Computed values

tetragonal AlLaSn (No. 139) / PBEsol / electron-phonon resistivity at 300 K 46.8 μΩ-cm
tetragonal AuAg (No. 129) / PBEsol / electron-phonon resistivity at 300 K 2.4 μΩ-cm
orthorhombic ScAlGa (No. 63) / r2SCAN / electron-phonon resistivity at 300 K 23.3 μΩ-cm
rhombohedral Y4Ga2Al (No. 166), at the lattice parameters of Ca4Ga2Al / PBEsol (remark: doubtful) / electron-phonon resistivity at 300 K 203.9 μΩ-cm
hexagonal Y3Ni2CuAl3 (No. 189) / PBEsol / electron-phonon resistivity at 300 K 31.6 μΩ-cm
monoclinic W2VC2Si (No. 8) / PBEsol / electron-phonon resistivity at 300 K 83.0 μΩ-cm
orthorhombic GaAlNAs (No. 17), ε_biax = -2% in the (010) plane / r2SCAN (remark: doubtful) / electron-phonon resistivity at 300 K 66.4 μΩ-cm
tetragonal YAuNiGe2 (No. 119), at the lattice parameters of YCuNiGe2 / PBEsol / electron-phonon resistivity at 300 K 15.5 μΩ-cm
tetragonal YCoAl5 (No. 123), at the lattice parameters of ScCoAl5 / r2SCAN / electron-phonon resistivity at 300 K 8.5 μΩ-cm
trigonal Ag2CuAl9 (No. 164) / r2SCAN / electron-phonon resistivity at 300 K 7.6 μΩ-cm
orthorhombic BaSrAlGe (No. 38) / r2SCAN (remark: doubtful) / electron-phonon resistivity at 300 K 92.6 μΩ-cm
tetragonal OsB (osmium monoboride) (No. 109) / r2SCAN / electron-phonon resistivity at 300 K 23.1 μΩ-cm
Ti4ZnAlN2 (P-6m2) / PBEsol / electron-phonon resistivity at 300 K 41.0 μΩ-cm
Ca3InO (Pm-3m) / PBEsol (remark: doubtful: two programs disagree under PBEsol) / electron-phonon resistivity at 300 K 58.4 μΩ-cm
cubic NiZnTe (No. 216) / PBEsol / electron-phonon resistivity at 300 K 21.0 μΩ-cm
rhombohedral LaPtSi2 (No. 166) / PBEsol / electron-phonon resistivity at 300 K 22.2 μΩ-cm
rhombohedral TiV2C2 (No. 166) / r2SCAN / electron-phonon resistivity at 300 K 17.6 μΩ-cm
rhombohedral CdZr2N (No. 166) / PBEsol / electron-phonon resistivity at 300 K 28.7 μΩ-cm
rhombohedral Mo3C2 (No. 167) / PBEsol (remark: doubtful) / electron-phonon resistivity at 300 K 66.8 μΩ-cm [expt.: Mo3C2 (phase not stated): resistivity 49 μΩ cm (298 K)]
trigonal MgYZnGe2 (No. 156) / PBEsol / electron-phonon resistivity at 300 K 18.1 μΩ-cm
monoclinic Y2CoAl3 (No. 8) / PBEsol / electron-phonon resistivity at 300 K 78.8 μΩ-cm
tetragonal HfCdZn (No. 129), at the lattice parameters of HfAgZn / PBEsol / electron-phonon resistivity at 300 K 43.4 μΩ-cm
hexagonal Ti4CdC2P (No. 187), at the lattice parameters of Ti4InC2P / r2SCAN / electron-phonon resistivity at 300 K 29.0 μΩ-cm
hexagonal ZnAg6Al (No. 187) / r2SCAN / electron-phonon resistivity at 300 K 7.0 μΩ-cm
trigonal ScLaAl2Si2 (No. 164) / r2SCAN / electron-phonon resistivity at 300 K 28.3 μΩ-cm
tetragonal PtCuIn4 (No. 97) / r2SCAN / electron-phonon resistivity at 300 K 14.0 μΩ-cm
monoclinic NbWVC3 (No. 8) / r2SCAN / electron-phonon resistivity at 300 K 67.4 μΩ-cm
tetragonal Ti2MoB2 (No. 127) / r2SCAN / electron-phonon resistivity at 300 K 13.3 μΩ-cm
orthorhombic LaScGe2 (No. 38) / r2SCAN / electron-phonon resistivity at 300 K 88.2 μΩ-cm
monoclinic TaNbTiSi6 (No. 3) / PBEsol / electron-phonon resistivity at 300 K 13.8 μΩ-cm
LuAuGe (P63mc), +1% uniaxial strain along [1-100] / PBEsol (remark: doubtful) / electron-phonon resistivity at 300 K 66.7 μΩ-cm [expt.: unstrained LuAuGe (P63mc): resistivity 90 μΩ cm (polycrystal, 300 K)]
rutile ruthenium oxide / r2SCAN / electron-phonon resistivity at 300 K 32.1 μΩ-cm [expt.: resistivity 50 μΩ cm]